{"compound": "Pd5ZnS", "space_group": "P4/mmm, tetragonal", "method": "r²SCAN", "formation energy [eV per atom]": -0.36}
{"compound": "In2Ti9N8", "space_group": "R-3m, rhombohedral", "method": "GGA-PBEsol", "formation energy [eV per atom]": -1.63}
{"compound": "Li2TiWO6", "space_group": "R3", "method": "r2SCANh", "formation energy [eV per atom]": -2.67}
{"compound": "(OF2)(PF5)", "space_group": "Amm2, orthorhombic", "method": "r2SCAN+rVV10", "formation energy [eV per atom]": -1.86}
{"compound": "RbPbNb3WO12", "space_group": "R3m", "method": "r²SCAN", "formation energy [eV per atom]": -2.52}
{"compound": "zinc-blende BP", "space_group": "F-43m", "method": "HSE06+D3", "formation energy [eV per atom]": -0.54, "measured": "formation enthalpy -115 kJ/mol (give or take 0.024, from β-rhombohedral boron and white phosphorus, at 298 K, by fluorine combustion calorimetry)"}
{"compound": "2H-tantalum disulphide", "method": "vdW-DF3-opt2", "formation energy [eV per atom]": -1.14, "measured": "formation enthalpy -354 kJ/mol (powder, Kubaschewski's thermochemical tables)"}
{"compound": "LaBi2O3Cl3", "space_group": "P4/nmm", "method": "HSE06", "formation energy [eV per atom]": -1.92}